- ordered PbZr0.5Ti0.5O3 (space group R3m), +0.5% biaxial strain in the (0001) plane: r2SCAN meta-GGA hole effective mass (harmonic mean over directions) 0.673 mₑ, strain energy E_s 0.630 meV per atom, avg. in-plane stress (+ = tension) 1.488 GPa
- PdFeB2 (space group I-4m2): DFT (PBEsol) theoretical band gap 0.00 eV
- lanthanum gallate (space group Imma), +0.75% biaxial strain in the (010) plane: DFT (PBEsol) unit cell dimension a 5.507 Å, unit-cell edge length b 7.681 Å, unit-cell edge length c 5.572 Å, volumetric mass density 7.231 g cm⁻³, average nearest-neighbor distance 2.059 Å, minimum distance from La to its nearest neighbors 2.382 Å; vs experimental value: unstrained LaGaO3 (perovskite, Pnma): density = 7.208 g/cm³ (from unit-cell volume)
- W3TaC2 (space group P63/mmc): BLYP (remark: doubtful: it includes the strain energy of another functional's geometry) heat of formation 0.17 eV per atom
- WTiLi2O6 (space group R3): MACE-MPA-0 (machine-learned potential) modulus of rigidity (Hill average) 61.47 GPa, Hill-averaged Young's modulus 153.9 GPa, C11 195.3 GPa, C12 54.02 GPa, C13 58.12 GPa, C33 198.1 GPa
- ZnPb5S4Se2 (space group C2/m): DFT (PBE) theoretical lowest direct band-gap energy E_dir 1.155 eV
- WSeTe (space group P-6m2), +1% biaxial strain in the (0001) plane: PBE+D3(BJ) (remark: doubtful) hole effective mass (harmonic mean over directions) 0.573 mₑ
- ordered Hf0.5Zr0.5W2 (space group F-43m): DFT (PBEsol) average volume per atom 18.0 Å3/atom
- B2 lithium fluoride: DFT (PBEsol) heat of formation -2.67 eV per atom; vs experimental value: LiF (NaCl type, Fm-3m): formation enthalpy = -147.1 kcal/mol (298 K)
- delafossite YCuO2 (space group R-3m): PET-MAD-S 1.6 (machine-learned potential) average volume per atom 15.3 Å3/atom
- lead(II) sulfide (space group Cmcm): rVV10 average volume per atom 27.0 Å3/atom; vs experimental value: PbS (Fm-3m): volume = 25.98 Å³/atom (200 K, diffraction)
- Pt3GeSi (space group Cmcm): MACE-MPA-0 (machine-learned potential) (remark: without LO-TO splitting) highest Γ-point phonon frequency 287 1/cm
- Ag6MnNi2O6 (space group C2/c): PBE+U average volume per atom 15.8 Å3/atom
- tungsten ditelluride, 2D sheet: DFT (PBEsol) lowest zone-center optical phonon frequency (negative if imaginary) 121.9 1/cm
- Cu4PtCo2 (space group R3m): MACE-MPA-0 (machine-learned potential) (remark: without LO-TO splitting) highest Γ-point phonon frequency 235 1/cm
- titanium disulfide (space group P-3m1): r2SCAN+rVV10 average volume per atom 19.2 Å3/atom; vs experimental value: volume = 19.14 Å³/atom (diffraction)
- Al2NP (space group P-6m2): rVV10 electron band mass 0.16 mₑ
- Al3P2As (space group P3m1): DFT-LDA heat of formation -0.58 eV per atom
- Ag6ZnSi (space group Pmm2), +2.25% biaxial strain in the (001) plane: DFT (PBE) near-Fermi-level density of states (DOS, window half-width ≈ 0.2 eV) 0.258 states/eV per atom, strain energy E_s 7.127 meV per atom, avg. in-plane stress (+ = tension) 2.815 GPa
- Ru2MoNb (space group P4/mmm), +0.75% biaxial strain in the (100) plane: DFT (PBEsol) (remark: without LO-TO splitting) highest Γ-point phonon frequency 207 1/cm
- ordered W0.25Mo0.75N (space group P-6m2): PET-OMat-S (machine-learned potential) modulus of rigidity (Hill average) 201.4 GPa, Hill-averaged Young's modulus 509.5 GPa, C11 594.5 GPa, C12 242.7 GPa, C13 213.9 GPa, C33 730.1 GPa
- alpha-PbO2-type SnO2 (space group Pbcn): GW (G0W0 from PBE) theoretical lowest direct band-gap energy E_dir 1.985 eV; vs experimental value: SnO2 (Pbcn): band gap = 3.74 eV (film, optical transmission)
- AuCu3-type In3Y: DFT (PBEsol) (remark: without LO-TO splitting) highest Γ-point phonon frequency 166 1/cm
- Lu2ScAlO6 (space group P4/mmm): DFT (PBEsol) volumetric mass density 7.807 g cm⁻³, average nearest-neighbor distance 2.011 Å, unit cell dimension a 3.825 Å, unit-cell edge length c 7.529 Å, average distance from the Lu site to its 12 nearest neighbors 2.691 Å
- PtRuNi2Si4 (space group Pm): r2SCAN meta-GGA (remark: doubtful: it includes the strain energy of another functional's geometry) heat of formation -0.57 eV per atom
- MgZnO2 (space group R3m), +2.4% biaxial strain in the (0001) plane: DFT (PBEsol) ε_s 8.2
- Eu2MgTi3O9 (space group Fmm2): PBE+U average volume per atom 11.6 Å3/atom
- HfTi4N5 (space group R-3m), +1.5% uniaxial strain along [11-20], other dimensions held: r2SCAN+D3(BJ) near-Fermi-level density of states (DOS, window half-width ≈ 0.2 eV) 0.411 states/eV per atom
- Sn2SeH2 (space group C2/m): DFT-LDA average volume per atom 19.1 Å3/atom
- BeLa3PS4 (space group P-43m), +1% biaxial strain in the (001) plane: DFT (PBEsol) average volume per atom 25.1 Å3/atom
- WMoSe4 (space group Pm): rev-vdW-DF2 average volume per atom 21.4 Å3/atom
- Ag6Cu6Sn3Sb (space group Pmm2), -1.5% biaxial strain in the (001) plane: DFT (PBEsol) distance from Ag to its farthest first-shell neighbor 3.172 Å, strain perpendicular to the (001) plane 2.636 %